Calculated properties

## TiSe2 (P63mc), -1.6% biaxial strain in the (0001) plane
HSE06+D3(BJ) results
computed band gap: 0.0 eV
measured: unstrained TiSe2 (1T, normal state (1x1x1), P-3m1): band gap 0.08 eV (300 K, ARPES)